Pd3In7 (space group Im-3m), -1.2% uniaxial strain along [001] / TM (remark: doubtful) / average DOS within approximately ±0.4 eV of the Fermi level: 0.291 states/eV per atom
gallium niobate (space group C2/m), under biaxial strain of +3% in the (001) plane / DFT (PBEsol) / strain energy per atom: 20.76 meV atom⁻¹ / mean in-plane stress σ∥ (positive = tensile): 8.802 GPa
Ni₄Sn₃Sb (space group Cm) / DFT (LDA) / average DOS within approximately ±0.4 eV of the Fermi level: 0.489 states/eV per atom
Hg₂ZnTe₃ (space group I4/mmm) / MACE-MPA-0 (machine-learned potential) / formation energy per atom: -0.08 eV atom⁻¹
KReBr₆ (space group R3̄), under biaxial strain of -1% in the (0001) plane / PET-OMat-S (machine-learned potential) / strain energy per atom: 0.324 meV atom⁻¹ / mean in-plane stress σ∥ (positive = tensile): -0.150 GPa
Ni8N (space group Fm-3m), +0.5% uniaxial strain along [001] / DFT (PBEsol) / D_calc: 8.892 g cm⁻³ / nearest-neighbor distance averaged over all atoms: 1.984 angstrom / minimum first-shell distance around N: 1.831 angstrom / longest N bond length in the first coordination shell: 1.835 angstrom / mean transverse strain ε_trans: -0.189 %
MnCo₄Ge₆ (space group I4̄2m) / vdW-DF-cx / total magnetic moment per atom: 0.42 Bohr magnetons per atom
Hg₆SSeTe₄ (space group P3m1) / Stillinger-Weber (force field) (remark: without LO-TO splitting) / top zone-centre optical mode: 316 cm-1
Ga4As3Bi (space group P-43m), +1.5% shear strain between [001] and [110] / hybrid DFT (HSE06) / theoretical lowest direct bandgap: 0.265 eV
URh₂Si₂ (space group I4/mmm), under biaxial strain of +1.2% in the (110) plane / SevenNet-l3i5 (machine-learned potential) / volume: 16.6 Å^3/atom; vs expt.: unstrained URh2Si2 (I4/mmm): volume = 16.10 Å³/atom (diffraction)
HgCdSeTe (space group R3m) / DFT (LDA) / frequency of the lowest Γ-point optical mode (negative values denote imaginary frequencies): 22.92 cm-1
Hf₂Zr₂CN₃ (space group P3m1) / DFT (PBEsol) / average DOS within approximately ±0.2 eV of the Fermi level: 0.258 states/eV per atom
Sr₂ScNbO₆ (space group P4/mbm) / hybrid DFT (HSE06) / theoretical VBM–CBM gap: 2.25 eV
Li2WS4 (space group I-42m) / rev-vdW-DF2 / second-order elastic constant C33: 12.96 GPa / second-order elastic constant C44: 9.01 GPa / Poisson's ratio from the Hill-averaged bulk and shear moduli: 0.239
NCl (space group F4̄3m) / PET-OMat-S (machine-learned potential) (remark: doubtful: it includes the strain energy of another functional's geometry) / formation energy per atom: 2.46 eV atom⁻¹
BaCaBiBr (space group R3̄m), under uniaxial strain of -4.5% in the [11̄00] direction / PET-OMAD-S (machine-learned potential) / strain energy per atom: 6.109 meV atom⁻¹ / uniaxial stress (tension positive): -1.147 GPa
BaSrRhH₅ (space group Imm2), under uniaxial strain of -1.2% in the [100] direction / vdW-DF-cx / strain energy per atom: 0.323 meV atom⁻¹ / uniaxial stress (tension positive): -0.605 GPa
Ba₃Ag₂Sb₄ (space group C2/m) / PET-MAD-S 1.6 (machine-learned potential) (remark: without LO-TO splitting) / top zone-centre optical mode: 152 cm-1
Co₈P₈Te₅Se₃ (space group P1) / DFT (PBEsol) / volume: 15.6 Å^3/atom
Ta₃Nb₂Fe (space group Cmmm), AFM, alternating (010) planes / DFT (PBEsol) / total magnetic moment per atom: 0.00 Bohr magnetons per atom
SrNiBr₆ (space group R3̄) / DFT (r2SCAN) / second-order elastic constant C33: 42.33 GPa / second-order elastic constant C44: 10.36 GPa
Ag₂SnS₂Te (space group Cmc2₁) / DFT (PBEsol) (remark: doubtful: the gap is so narrow that the bands may be crossed or inverted) / theoretical lowest direct bandgap: 0.025 eV
alpha-zinc pyrovanadate (space group C2/c) / DFT (PBEsol) / volume: 13.2 Å^3/atom; vs expt.: Zn2V2O7 (C2/m): volume = 12.71 Å³/atom (diffraction)
NaInHfF₆ (space group P312), under biaxial strain of +2% in the (101̄0) plane / DFT (PBEsol) / CBM effective mass: 0.72 mₑ